We ran PBEsol on LiMg2Co3O8 (R3m, No. 160) and found that its magnetic moment per atom is 0.14 Bohr magnetons per atom.
We ran PBE on Ti4NiCu3Al4 (Pm, No. 6) (+1.5% biaxial strain in (001), no Poisson relaxation) and found that its magnetic moment per atom is 0.36 Bohr magnetons per atom.
When MnFe2Pd4Ni5 (Pmm2, No. 25) ((100) biaxial strain, ε = -1.2%) is calculated with PBEsol, the magnetic moment per atom is 1.17 Bohr magnetons per atom.
When CaMnBi2 (P4/nmm, No. 129) ((110) biaxial strain, ε = -3%) is calculated with r2SCAN, the magnetic moment per atom is 0.00 Bohr magnetons per atom.
As measured, Ni (Fm-3m) has a saturation moment per atom of 0.61 μB (fcc, 0 K). We ran PBEsol on Ni and found that its magnetic moment per atom is 0.61 Bohr magnetons per atom.
When PrHg2 (P6/mmm, No. 191) ([1-100]–[0001] shear strain: +3.6%) is calculated with PBE (remark: not the ground state), the magnetic moment per atom is 0.90 Bohr magnetons per atom.
When a sheet of HfVS2Se2 is calculated with PBEsol, the magnetic moment per atom is 0.18 Bohr magnetons per atom.
When Ag6Cr2GeF18 (P321, No. 150) is calculated with r2SCAN, the magnetic moment per atom is 0.15 Bohr magnetons per atom.
When MgNi3O4 (R-3m) is calculated with PW91, the magnetic moment per atom is 0.00 Bohr magnetons per atom.
We ran PBEsol on Mn2FePtCu4 (Pmm2, No. 25) and found that its magnetic moment per atom is 1.28 Bohr magnetons per atom.
We ran PBEsol on KLaCrO3 (C2, No. 5) ((001) biaxial strain, ε = +2.4%) and found that its magnetic moment per atom is 0.00 Bohr magnetons per atom.
We ran revPBE on MoWRu4Co2 (P-6m2) (+2% biaxial strain in the (0001) plane, other dimensions held) and found that its magnetic moment per atom is 0.43 Bohr magnetons per atom.
When NiCu (Pm-3m, No. 221) is calculated with r2SCAN, the magnetic moment per atom is 0.13 Bohr magnetons per atom.
We ran r2SCAN on V2Cr2O3F9 (C2, No. 5) and found that its magnetic moment per atom is 0.44 Bohr magnetons per atom.
We ran WC on Fe2CoPd5 (P4/mmm, No. 123) ((100) biaxial strain, ε = +0.75%) and found that its magnetic moment per atom is 1.22 Bohr magnetons per atom.
We ran LDA+U on MnSnTa2O8 (C2/m, No. 12) (↑↓↑↓ spin stacking of (110) planes) and found that its magnetic moment per atom is 0.00 Bohr magnetons per atom.
When MnCu7Bi4 (Amm2, No. 38) is calculated with PBEsol, the magnetic moment per atom is 0.28 Bohr magnetons per atom.
We ran PBE+U on MnTl2O4 (Fd-3m) and found that its magnetic moment per atom is 0.00 Bohr magnetons per atom.
We ran RPBE on Fe2CoNi (P2/m, No. 10) and found that its magnetic moment per atom is 1.82 Bohr magnetons per atom.
We ran RPBE on AgIr3Ni2 (P3m1, No. 156) (same cell size and shape as RuIr3Ni2) and found that its magnetic moment per atom is 0.26 Bohr magnetons per atom.
When Mg4MnO5 (R-3m, No. 166) (uniaxial [0001] strain of +1.6%, laterally clamped) is calculated with PBE+U, the magnetic moment per atom is 0.50 Bohr magnetons per atom.
We ran MS2 on VSe2 (P-3m1) (remark: not the ground state) and found that its magnetic moment per atom is 0.33 Bohr magnetons per atom.
We ran MS2 on Mn3Ni3AsP2 (P-6, No. 174) and found that its magnetic moment per atom is 0.84 Bohr magnetons per atom.
We ran LDA on HFeO2 (C2/c, No. 15) and found that its magnetic moment per atom is 0.00 Bohr magnetons per atom.
Experimentally, unstrained FeB (Pnma) has a saturation moment per atom of 0.56 μB (extrapolated to 0 K). When FeB (Pnma, No. 62) (-4.5% [100] uniaxial strain) is calculated with PBEsol, the magnetic moment per atom is 0.51 Bohr magnetons per atom.
We ran PBEsol on CdMnSb2 (P4/nmm, No. 129) and found that its magnetic moment per atom is 0.00 Bohr magnetons per atom.
When L12 Fe3Ga (Pm-3m, No. 221) (FM state) is calculated with rSCAN, the magnetic moment per atom is 1.80 Bohr magnetons per atom.
When Fe3GaBi (R-3m, No. 166) ((0001) biaxial strain, ε = +1.6%) is calculated with r2SCAN, the magnetic moment per atom is 1.46 Bohr magnetons per atom.
As measured, MnSi (P213) has a saturation moment per atom of 0.2 μB (cubic B20, single crystal, SQUID magnetometry). We ran LDA on B20 MnSi and found that its magnetic moment per atom is 0.34 Bohr magnetons per atom.
We ran LDA on SrNiO2 (Cmcm, No. 63) (FM state) and found that its magnetic moment per atom is 0.09 Bohr magnetons per atom.
We ran r2SCAN on FeSbO4 (Cmmm, No. 65) and found that its magnetic moment per atom is 0.00 Bohr magnetons per atom.
We ran PBE on Ca2FeTaO6 (P4/mmm) and found that its magnetic moment per atom is 0.26 Bohr magnetons per atom.